Computed values

Q: What does WC give for GePdSi (space group I-4m2, No. 119) (lattice parameters set to PdPtGe values)?
A: The D(E) averaged from about 0.2 eV below to about 0.2 eV above EF is 0.391 states/eV per atom and the average Fermi velocity is 6.311 10⁵ m/s.

Q: What does PBE give for L12 GeNi3 (space group Pm-3m, No. 221) (pressure: 4 GPa)?
A: The lowest optical-branch frequency at the BZ center (negative for an imaginary mode) is 174.1 cm^-1.

Task: estimate the PBE result for ordered Si0.5Ge0.5 (space group P-6m2, No. 187) (biaxial ε∥ = +3.6%, (0001) plane).
Answer: strain energy 30.69 meV per atom and ⟨σ∥⟩ (tension positive) 5.663 GPa

Q: What does PBEsol give for AlN2Y (space group P3m1, No. 156) (remark: without LO-TO splitting)?
A: The top zone-centre optical mode is 707 cm^-1.

Task: estimate the r²SCAN result for CMoNTa (space group P3m1, No. 156).
Answer: D(E) averaged from about 0.2 eV below to about 0.2 eV above EF 0.248 states/eV per atom

Task: estimate the WC result for wurtzite CdSe (space group P63mc).
Answer: calculated direct gap Eg,dir 0.499 eV
Experimentally, it has a band gap of 1.75 eV (wurtzite, 298 K).

Q: What does PET-MAD-S 1.6 (machine-learned potential) give for anti-CdI2-type CTa2 (biaxial ε∥ = -1.2%, (0001) plane) (remark: without LO-TO splitting)?
A: The top zone-centre optical mode is 616 cm^-1.

Task: estimate the PBEsol result for CV2 (space group P-3m1, No. 164) (lattice parameters set to Ta2C values).
Answer: average Fermi velocity 1.778 10⁵ m/s, orientationally averaged unscreened plasma frequency 2.262 eV, in-plane Drude plasma frequency 2.364 eV, intraband plasma energy for polarisation parallel to the c axis 2.044 eV, mean ρ0 × λ over crystal directions 20.09 10⁻¹⁶ Ω m² and product of resistivity and electron mean free path along the c direction 21.82 10⁻¹⁶ Ω m²

Task: estimate the EAM (force field) result for B2 AlCo (space group Pm-3m, No. 221) (+1.6% equibiaxial strain in (001), other strain components zero).
Answer: strain energy 5.000 meV per atom and ⟨σ∥⟩ (tension positive) 3.531 GPa

Q: What does PBEsol give for ordered In0.5Al0.5N (space group P3m1, No. 156) (biaxial ε∥ = -1.6%, (0001) plane)?
A: The S-wave velocity of the polycrystalline material is 3.696 km s⁻¹ and the elastic Debye temperature θD is 528.6 K.

Task: estimate the PBE result for N2ScTi (space group P4/mmm, No. 123).
Answer: D(E) averaged from about 0.4 eV below to about 0.4 eV above EF 0.289 states/eV per atom and enthalpy of mixing ΔH_mix from the Fm-3m end members TiN and ScN 20.66 meV per atom

Q: What does LDA give for HfN2Ta (space group P-6m2, No. 187)?
A: The D(E) averaged from about 0.2 eV below to about 0.2 eV above EF is 0.315 states/eV per atom.

Q: What does r²SCAN give for MnP-type IrSi?
A: The atomic volume is 14 A^3/atom.
In experiments on it, the volume is 13.99 Å³/atom (diffraction).

Task: estimate the PBE result for δ′-NNb.
Answer: D(E) averaged from about 0.2 eV below to about 0.2 eV above EF 0.206 states/eV per atom and average Fermi velocity 4.487 10⁵ m/s

Q: What does PBE give for epsilon-TiH2 (space group I4/mmm)?
A: The elastic Debye temperature θD is 421.0 K.

Q: What does PET-OMat-S (machine-learned potential) give for HfN3Ti2 (space group I4/mmm, No. 139)?
A: The elastic constant C44 is 116.0 GPa, the ν_VRH is 0.259, the polycrystalline longitudinal sound velocity is 7.357 km s⁻¹, the S-wave velocity of the polycrystalline material is 4.194 km s⁻¹ and the elastic Debye temperature θD is 635.0 K.

Task: estimate the PBE result for NaCl-type MgSe (uniaxial [110] strain of +3%).
Answer: atomic volume 22 A^3/atom

Q: What does PBEsol give for B2NP (space group P3m1, No. 156)?
A: The bulk modulus is 223 GPa.

Q: What does PBEsol give for CHf2P (space group P-3m1, No. 164)?
A: The calculated band gap is 0.0 eV.

Task: estimate the rSCAN result for wurtzite BP (space group P63mc, No. 186).
Answer: atomic volume 12 A^3/atom
Experimentally, BP (F-43m) has a volume of 11.68 Å³/atom (diffraction).

Q: What does RPBE+SOC give for hexagonal PdTe (biaxial ε∥ = +1.5%, (0001) plane)?
A: The D(E) averaged from about 0.2 eV below to about 0.2 eV above EF is 0.522 states/eV per atom and the average Fermi velocity is 5.480 10⁵ m/s.

Task: estimate the PBEsol result for Ge5Si (space group P3m1) (+0.75% biaxial strain in the (11-20) plane).
Answer: strain energy 1.249 meV per atom and ⟨σ∥⟩ (tension positive) 1.230 GPa

Task: estimate the SevenNet-0 (machine-learned potential) result for Hf2CO (space group R3m) (remark: doubtful: it relaxed to a cell whose proportions differ from the given one's by over 8%).
Answer: formation energy per atom -1.5 eV per atom

Q: What does MACE-MPA-0 (machine-learned potential) give for ordered Sc0.5Ga0.5N (space group P-4m2, No. 115)?
A: The atomic volume is 13 A^3/atom.